Computed values

- CrNb8VO7 in P4/mmm, double counting: following, bands: pbesol, kelvin: 600: PBEsol+DMFT at 600 K, paramagnetic DMFT spectral gap in the paramagnetic state 0.0 eV, DMFT mass enhancement 1/Z 1.22, DMFT electronic specific heat coefficient per formula unit 26.7 mJ/(mol K²), long-time local moment from DMFT 0.35 μ_B, DMFT instantaneous local magnetic moment 1.99 μ_B
- SrLa5Ni2N6 in P4/nmm: PBEsol+DMFT at 600 K with a fixed double counting, paramagnetic DMFT spectral gap in the paramagnetic state 0.0 eV, DMFT mass enhancement 1/Z 2.17, DMFT electronic specific heat coefficient per formula unit 53.5 mJ/(mol K²), largest unscreened (instantaneous) local moment along one axis within DMFT 1.10 μ_B, largest screened local moment along one axis from paramagnetic DMFT 0.50 μ_B
- Hf3ZrCrFeAl6 in P3m1, double counting: fixed, bands: pbesol, kelvin: 300: PBEsol+DMFT at 300 K with a fixed double counting, paramagnetic DMFT spectral gap in the paramagnetic state 0.0 eV, DMFT mass enhancement 1/Z 2.45, DMFT electronic specific heat coefficient per formula unit 49.6 mJ/(mol K²), largest screened local moment along one axis from paramagnetic DMFT 1.42 μ_B, largest unscreened (instantaneous) local moment along one axis within DMFT 2.66 μ_B
- CrCoRuSi in F-43m, j: 0.5, double counting: fixed, bands: r2scan, kelvin: 600: r2SCAN+DMFT at 600 K with J = 0.5 eV and a fixed double counting, paramagnetic DMFT spectral gap in the paramagnetic state 0.0 eV, largest screened local moment along one axis from paramagnetic DMFT 1.39 μ_B, largest unscreened (instantaneous) local moment along one axis within DMFT 2.26 μ_B
- MoMn2C in Cmcm, double counting: fixed, bands: pbesol, kelvin: 600: PBEsol+DMFT at 600 K with a fixed double counting, paramagnetic DMFT spectral gap in the paramagnetic state 0.0 eV, DMFT mass enhancement 1/Z 1.53, DMFT electronic specific heat coefficient per formula unit 15.6 mJ/(mol K²), largest screened local moment along one axis from paramagnetic DMFT 0.49 μ_B, largest unscreened (instantaneous) local moment along one axis within DMFT 2.02 μ_B
- Li2Ti2Te3 in P63/mmc, double counting: fixed, bands: r2scan, kelvin: 600: r2SCAN+DMFT at 600 K with a fixed double counting, paramagnetic DMFT spectral gap in the paramagnetic state 0.0 eV, largest screened local moment along one axis from paramagnetic DMFT 1.67 μ_B, largest unscreened (instantaneous) local moment along one axis within DMFT 2.03 μ_B
- Ru15O32 in Fmmm, double counting: fixed, bands: pbesol, kelvin: 600: PBEsol+DMFT at 600 K with a fixed double counting, paramagnetic DMFT spectral gap in the paramagnetic state 0.0 eV, DMFT mass enhancement 1/Z 1.56, DMFT electronic specific heat coefficient per formula unit 174.9 mJ/(mol K²), largest screened local moment along one axis from paramagnetic DMFT 0.80 μ_B, largest unscreened (instantaneous) local moment along one axis within DMFT 1.70 μ_B
- GdCo in I41/amd, double counting: fixed, kelvin: 600: r2SCAN+DMFT at 600 K with a fixed double counting, paramagnetic DMFT spectral gap in the paramagnetic state 0.0 eV
- Nd3Lu3CrSbTe in P-6, double counting: fixed, bands: r2scan, kelvin: 600: r2SCAN+DMFT at 600 K with a fixed double counting, paramagnetic (remark: 4f levels left out; 4f moments left out) DMFT spectral gap in the paramagnetic state 0.0 eV, DMFT mass enhancement 1/Z 1.18, DMFT electronic specific heat coefficient per formula unit 26.3 mJ/(mol K²), largest screened local moment along one axis from paramagnetic DMFT 0.84 μ_B, largest unscreened (instantaneous) local moment along one axis within DMFT 2.35 μ_B
- Ho2Mn2Fe2Si2CN in C2/m, double counting: fixed, kelvin: 600: PBEsol+DMFT at 600 K with a fixed double counting, paramagnetic (remark: 4f levels left out; 4f moments left out) DMFT spectral gap in the paramagnetic state 0.0 eV, largest screened local moment along one axis from paramagnetic DMFT 2.13 μ_B, largest unscreened (instantaneous) local moment along one axis within DMFT 2.79 μ_B
- V4PtGa3 in P-4m2, double counting: fixed, bands: pbesol, kelvin: 600: PBEsol+DMFT at 600 K with a fixed double counting, paramagnetic DMFT spectral gap in the paramagnetic state 0.0 eV, DMFT mass enhancement 1/Z 1.38, DMFT electronic specific heat coefficient per formula unit 26.7 mJ/(mol K²), largest screened local moment along one axis from paramagnetic DMFT 0.34 μ_B, largest unscreened (instantaneous) local moment along one axis within DMFT 1.91 μ_B
- Sr2CoPd2Si in C2/m, double counting: fixed, bands: pbesol, kelvin: 600: PBEsol+DMFT at 600 K with a fixed double counting, paramagnetic DMFT spectral gap in the paramagnetic state 0.0 eV, DMFT mass enhancement 1/Z 2.59, DMFT electronic specific heat coefficient per formula unit 48.1 mJ/(mol K²), largest screened local moment along one axis from paramagnetic DMFT 0.89 μ_B, largest unscreened (instantaneous) local moment along one axis within DMFT 1.48 μ_B
- Pd3Se4 in Fd-3m: r2SCAN+DMFT at 600 K with a fixed double counting, paramagnetic DMFT spectral gap in the paramagnetic state 0.0 eV, DMFT mass enhancement 1/Z 1.06, DMFT electronic specific heat coefficient per formula unit 7.6 mJ/(mol K²), largest unscreened (instantaneous) local moment along one axis within DMFT 0.98 μ_B, largest screened local moment along one axis from paramagnetic DMFT 0.05 μ_B
- AgCuO2 in C2/m, double counting: following, bands: r2scan, kelvin: 600: r2SCAN+DMFT at 600 K, paramagnetic DMFT spectral gap in the paramagnetic state 0.0 eV, DMFT electronic specific heat coefficient per formula unit 6.6 mJ/(mol K²)
- Mn3Hg in P-4m2, double counting: fixed, kelvin: 600: PBEsol+DMFT at 600 K with a fixed double counting, paramagnetic DMFT spectral gap in the paramagnetic state 0.0 eV, largest screened local moment along one axis from paramagnetic DMFT 3.70 μ_B, largest unscreened (instantaneous) local moment along one axis within DMFT 3.78 μ_B
- NiMo6Te6 in C2/m, double counting: fixed, bands: r2scan, kelvin: 600: r2SCAN+DMFT at 600 K with a fixed double counting, paramagnetic DMFT spectral gap in the paramagnetic state 0.0 eV, largest screened local moment along one axis from paramagnetic DMFT 0.81 μ_B, largest unscreened (instantaneous) local moment along one axis within DMFT 1.72 μ_B
- Ti3Nb2Fe7 in P-3m1, double counting: fixed, bands: r2scan, kelvin: 600: r2SCAN+DMFT at 600 K with a fixed double counting, paramagnetic DMFT spectral gap in the paramagnetic state 0.0 eV, largest screened local moment along one axis from paramagnetic DMFT 0.63 μ_B, largest unscreened (instantaneous) local moment along one axis within DMFT 1.91 μ_B
- NbFe4Ru2Al5 in P2/m, double counting: fixed, bands: pbesol, kelvin: 600: PBEsol+DMFT at 600 K with a fixed double counting, paramagnetic DMFT spectral gap in the paramagnetic state 0.0 eV, DMFT mass enhancement 1/Z 2.10, DMFT electronic specific heat coefficient per formula unit 68.3 mJ/(mol K²), largest screened local moment along one axis from paramagnetic DMFT 0.84 μ_B, largest unscreened (instantaneous) local moment along one axis within DMFT 1.88 μ_B
- V2Pd3 in Immm: PBEsol+DMFT at 600 K with a fixed double counting, paramagnetic DMFT spectral gap in the paramagnetic state 0.0 eV, DMFT mass enhancement 1/Z 1.82, DMFT electronic specific heat coefficient per formula unit 25.5 mJ/(mol K²), largest unscreened (instantaneous) local moment along one axis within DMFT 2.21 μ_B, largest screened local moment along one axis from paramagnetic DMFT 1.01 μ_B
- pseudobrookite-type trititanium pentoxide, double counting: following, bands: r2scan, kelvin: 600: r2SCAN+DMFT at 600 K, paramagnetic DMFT spectral gap in the paramagnetic state 0.0 eV, largest screened local moment along one axis from paramagnetic DMFT 0.82 μ_B, largest unscreened (instantaneous) local moment along one axis within DMFT 1.39 μ_B; vs observed: Ti3O5 (C2/m): band gap = 0.3 eV (single crystal, 295 K, onset of optical conductivity from polarized reflectivity)
- Ti7Mn8In in Pm-3m, double counting: fixed, bands: r2scan, kelvin: 600: r2SCAN+DMFT at 600 K with a fixed double counting, paramagnetic DMFT spectral gap in the paramagnetic state 0.0 eV, largest screened local moment along one axis from paramagnetic DMFT 0.94 μ_B, largest unscreened (instantaneous) local moment along one axis within DMFT 2.15 μ_B
- HfCo3 in R-3m, double counting: fixed, kelvin: 600: r2SCAN+DMFT at 600 K with a fixed double counting, paramagnetic DMFT spectral gap in the paramagnetic state 0.0 eV
- Y2Fe3RhGe4 in P-4m2, double counting: fixed, bands: r2scan, kelvin: 600: r2SCAN+DMFT at 600 K with a fixed double counting, paramagnetic DMFT spectral gap in the paramagnetic state 0.0 eV
- Mg3Ni3Rh8Ga2 in Pm-3m, double counting: fixed, kelvin: 600: PBEsol+DMFT at 600 K with a fixed double counting, paramagnetic DMFT spectral gap in the paramagnetic state 0.0 eV, DMFT mass enhancement 1/Z 1.60, DMFT electronic specific heat coefficient per formula unit 74.6 mJ/(mol K²), largest screened local moment along one axis from paramagnetic DMFT 0.50 μ_B, largest unscreened (instantaneous) local moment along one axis within DMFT 1.15 μ_B